compound; space group; case; functional; remark; result; experimental value
Na2LiRhH4; Cmcm; -; r²SCAN; -; "elongation of the equilibrium shape 1.16; flatness of the equilibrium shape 1.1; share of the equilibrium shape on its main form of face 36 %; mean surface energy of the equilibrium shape 0.35 J/m²; formation energy of a 5 nm particle -0.330 eV per atom; sphericity of the equilibrium shape 0.86"; -
Mg4VO5; C2/m; -; HSE; -; "largest atomic moment 2.19 μB; magnetisation 0.00 T; lead of parallel spins over the best other order -148 meV per magnetic atom"; -
antifluorite Rb2O; Fm-3m; O vacancy; the study of a defect (r²SCAN, against HSE06's band edges); -; defect's formation energy in mid-gap, under the growth that favours it 0.88 eV; -
hexagonal Nb4InC2As; P-6m2; (0001)-oriented surface; r²SCAN; -; adsorption energy of F by r2SCAN -2.133 eV; -
triclinic FeC3O3S; P-1; -; r²SCAN+rVV10; -; formation energy -0.66 eV/atom; -
monoclinic BaSn2S3; P21/m; H interstitial defect; the study of a defect (r²SCAN+rVV10, against HSE06's band edges); -; defect's formation energy in mid-gap, under the growth that favours it 1.54 eV; -
Y3AlSe6; Cmc21; (110) surface; r²SCAN+rVV10; -; ionization potential 5.81 eV; -
orthorhombic BaGa2Te2Se2; Cccm; (011)-oriented surface; the study of adsorption in HSE06+D4 (starting from r²SCAN+rVV10's structures); -; "adsorption energy of O by HSE06+D4 1.15 eV; adsorption energy of S by HSE06+D4 -0.24 eV; adsorption energy of O less that of S by HSE06+D4 1.394 eV"; -
SrCaGe; Pnma; -; r²SCAN; -; formation energy -0.73 eV/atom; -
Hg3In2Se6; R3; -; r²SCAN+rVV10; -; formation energy -0.44 eV/atom; -
orthorhombic Y2ScCu4Ge4; Immm; -; r²SCAN; -; "density 6.84 g/cm³; energy above competing phases 17 meV/atom; cohesive energy 4.59 eV/atom; states at Fermi level 0.19 per eV per atom"; -
orthorhombic CuCdAsO4; Cmcm; -; r²SCAN; -; magnetic moment 0.00 μB/atom; -
monoclinic Mn5VO8; C2/m; -; r²SCAN+U; -; "largest atomic moment 4.23 μB; magnetisation 0.29 T; lead of parallel spins over the best other order -34 meV per magnetic atom"; -
MnAl2Ge; Cmcm; -; r²SCAN; -; "density 5.06 g/cm³; energy above competing phases 103 meV/atom; cohesive energy 3.67 eV/atom; states at Fermi level 0.15 per eV per atom"; -
rhombohedral TmNb2Fe9; R-3m; (0001)-oriented surface; RPBE; -; adsorption energy of H by RPBE -0.709 eV; -
orthorhombic Cs2InCl5; Pnma; -; r²SCAN+rVV10; -; "density 3.72 g/cm³; energy above competing phases 3 meV/atom; cohesive energy 3.34 eV/atom"; -
orthorhombic CsLuCdSe3; Cmcm; -; r²SCAN+rVV10; -; formation energy -1.56 eV/atom; -
rhombohedral ZnAlAsS; R3m; -; r²SCAN+rVV10; -; "electrons' least distance to the next band, among the states near their edge 1.53 eV; electron mass in the lightest direction 0.20 mₑ; electron mass in the heaviest direction 0.22 mₑ; distance from the electrons' edge to the other spin's 0.00 eV; electrons' distance to the next band at their edge 1.60 eV; holes' least distance to the next band, among the states near their edge 0.00 eV"; -
chalcopyrite magnesium silicon arsenide; -; -; r²SCAN; -; calculated band gap 1.51 eV; band gap = 1.83 eV
monoclinic Sc4Te3S2; C2/m; -; r²SCAN; -; "shear modulus 34 GPa; Young's modulus 84 GPa"; -
orthorhombic ordered Hf0.5Ti0.5Ge2; Amm2; (102)-oriented surface; r²SCAN; -; surface energy 1.06 J/m2; -
Li2HfWO6; R3; neutral O vacancy, O-rich; r²SCAN; -; formation energy 6.37 eV; -
monoclinic copper titanate; P21/c; -; r²SCAN; the magnetic order is undecided; magnetic moment 0.20 μB/atom; -
orthorhombic Ti2Ge3; Cmce; (110)-oriented surface; r²SCAN; -; work function 4.50 eV; -
monoclinic Sc6Cu2O; P21/c; (10-2)-oriented surface; r²SCAN; -; work function 3.59 eV; -
D024 TiNi3; -; -; r²SCAN; -; "shear modulus 108 GPa; Young's modulus 277 GPa"; -
tetragonal AcNb4O6; P4/mmm; -; r²SCAN; -; formation energy -2.68 eV/atom; -
monoclinic Ba3Bi2Se6; C2/m; -; HSE; -; "calculated least direct gap 1.30 eV; calculated band gap with spin-orbit coupling 0.89 eV"; -
hexagonal ScAlCO; P63mc; -; r²SCAN; -; calculated least direct gap 2.68 eV; -
monoclinic BaCaAg; P21/c; -; r²SCAN; -; magnetic moment 0.00 μB/atom; -
tetragonal Cu2MgSnTe4; I-42m; (102)-oriented surface, slab: large; the study of adsorption in HSE06+D4 (starting from r²SCAN+rVV10's structures); at this coverage; adsorption energy of H by HSE06+D4 0.06 eV; -
tetragonal Y4ZrN5; I4/m; (310)-oriented surface; r²SCAN+rVV10; -; surface energy 1.44 J/m2; -